DFT results

DFT (r2SCAN) run on MnNiZn6 in I4/mmm, #139, pressure: 12 GPa finished: volume = 12.1 Å³/atom
DFT (LDA) run on YTaN2O in P4mm, #99 (remark: doubtful: it relaxed to a cell whose proportions differ from the given one's by over 8%) finished: volume = 13.0 Å³/atom
MACE-MPA-0 (machine-learned potential) run on CoAu5In2 in Pmm2, #25 finished: volume = 18.0 Å³/atom
CHGNet 0.3.0 (machine-learned potential) run on SrMnSn in P4/nmm, at 1.5 GPa finished: volume = 27.0 Å³/atom; vs observed: SrMnSn (P4/nmm) at ambient pressure: volume 27.89 Å³/atom (diffraction)
HISS run on Ta5WV4 in P4/mmm finished: volume = 15.9 Å³/atom
DFT (r2SCAN) run on Ba3W2N6 in I4/mmm, #139 finished: volume = 16.7 Å³/atom
DFT (r2SCAN) run on ordered Ba0.5Sr0.5Sn2O3 in Amm2, #38 finished: volume = 19.8 Å³/atom
rev-vdW-DF2 run on Cd2SSe in P4/nmm finished: volume = 21.8 Å³/atom
DFT-PBEsol run on VAu4 in C2/m, #12 finished: volume = 16.4 Å³/atom
PET-OMat-S (machine-learned potential) run on PbSiGe2 in Amm2, #38, +1.6% uniaxial deformation along [100] finished: volume = 27.4 Å³/atom
AM05 run on Zr2PtCo3Si4 in P-4m2, #115 finished: volume = 13.7 Å³/atom
PET-OMat-S (machine-learned potential) run on WMo6 in C2/m, #12 finished: volume = 15.8 Å³/atom
PET-OMat-S (machine-learned potential) run on CaAgBi in P-6m2, #187 finished: volume = 27.8 Å³/atom
DFT-PBEsol run on ordered NaTaSe1.5S0.5 in P3m1, #156, +2% (0001) biaxial strain finished: volume = 19.7 Å³/atom
r2SCAN+SOC run on Ti3SiGe in Cmcm, #63 finished: volume = 16.6 Å³/atom
r2SCAN+rVV10 run on Rh8Cu in I4/mmm finished: volume = 13.4 Å³/atom
CHGNet 0.3.0 (machine-learned potential) run on MgCu2F6 in P-31m, #162 finished: volume = 11.4 Å³/atom
hybrid DFT (HSE06) run on rock salt indium antimonide in Fm-3m, #225 finished: volume = 28.0 Å³/atom; vs observed: InSb (F-43m): volume 33.98 Å³/atom (diffraction)
BEEF-vdW run on ZrSn2PtSe8 in P2/m, #10, pressure: 2 GPa finished: volume = 25.3 Å³/atom
r2SCAN+rVV10 run on ordered Hf2CTe0.5Se0.5 in P-6m2, #187 finished: volume = 16.5 Å³/atom
DFT-PBEsol run on L21 Ni2CuSn, +0.75% uniaxial deformation along [001] finished: volume = 12.8 Å³/atom; vs observed: unstrained Ni2CuSn (Fm-3m): volume 13.05 Å³/atom (diffraction)
DFT (r2SCAN) run on CaTiPb2O6 in F-43m, #216 finished: volume = 13.3 Å³/atom
DFT-PBEsol run on ordered Zr0.5Ti0.5Si in Pmm2, #25, pressure: 9 GPa finished: volume = 14.9 Å³/atom
hybrid DFT (HSE06) run on Nb2Ti3V4 in P-3m1, #164, +1% (0001) biaxial strain finished: volume = 15.8 Å³/atom